Simulation summary

crystal, symmetry, case, functional, remark, result, measured
InGa2AlO6, R-3, -, PBEsol, doubtful, lattice thermal conductivity along the c axis at 300 K 6.618 W/(m K), -
CaYAgTe3, Cmcm, -, r2SCAN+SOC, -, hole mass (harmonic mean over directions) 0.337 m_e, -
Mo6B3C, Amm2, biaxially strained by -1% in the (001) plane, r2SCAN+D3(BJ)-ATM+SOC, -, "density of states within about 0.2 eV of the Fermi level 0.472 states/eV per atom; energy relative to the unstrained cell 2.844 meV/atom; mean in-plane stress, positive in tension -3.935 GPa", -
CaSe2, C2/m, -, HSE06, doubtful: it includes the strain energy of another functional's geometry, formation energy -1.32 eV/atom, -
ZnCdP4, Pc, -, r2SCAN, -, lowest optical phonon at the zone centre (negative if imaginary) 67.76 cm⁻¹; mean electronic relative permittivity 8.944; long-wavelength refractive index (mean over directions) 2.991, -
La3Sn, Pm-3m, -, PBEsol, -, lattice constant a 4.945 Å; density 7.351 g/cm³; mean distance to the nearest neighbour 3.497 Å; mean distance from La to its 12 nearest neighbours 3.497 Å, a = 5.125 Å (diffraction)
La2AuZnSi2, P-6m2, -, PET-OMAD-S (machine-learned potential), without LO-TO splitting, highest zone-center phonon 312 cm-1, -
Ti2NbC2Si, P6_3mc, -, PBEsol, -, formation energy -0.84 eV/atom, -